RhPb$_{2}$ [I4/mcm], (101)-oriented surface, 11.0 Å thick film by RPBE → theoretical band gap 0.0 eV [lab value: bulk RhPb2 (C16, I4/mcm): band gap = 0 eV (a metal, no gap)]
Sr$_{2}$SeS [P4/mmm] by HSE06@PBE → theoretical band gap 3.3 eV
CdZnSn$_{2}$O$_{6}$ [R3] by GGA-PBE → theoretical band gap 1.1 eV
Zn3SSe2 [Cmc21], (100) surface, 5.9 Å film by r²SCAN → theoretical band gap 3.0 eV
TiAl [P-6m2], (11-20) surface, 10.1 Å film by BLYP → theoretical band gap 0.0 eV [lab value: bulk TiAl (P4/mmm): band gap = 0 eV (metallic, no gap)]
Sb$_{2}$Te$_{3}$ [R-3m], sheet, 3 layers thick by WC → theoretical band gap 0.2 eV [lab value: bulk Sb2Te3 (rhombohedral tetradymite-type, R-3m): band gap = 0.26 eV (4.2 K, tunnelling spectroscopy)]
CoAuIn$_{2}$Al$_{2}$ [R-3m], (11-20)-oriented surface, 4.2 Å thick film by GGA-PBE → theoretical band gap 0.0 eV
WTeCrMoO12 [P4] by HSE06 → theoretical band gap 1.3 eV
BAlN$_{2}$ [P3m1], (11-20)-oriented surface, 4.3 Å thick film by HSE06 → theoretical band gap 3.1 eV
BaS$_{2}$ [Cmcm], (001)-oriented surface, 15.0 Å thick film by RPBE → theoretical band gap 1.0 eV [lab value: BaS2 (C2/c): band gap = 2.72 eV (nanostructure, diffuse reflectance)]
Li$_{3}$AgCl$_{3}$Br [I4mm], (100)-oriented surface, 7.8 Å thick film by HSE06@PBE → theoretical band gap 4.3 eV
lithium tetrabromoaluminate (100) [Cmmm], film 16.8 angstroms in thickness by SCAN → theoretical band gap 1.2 eV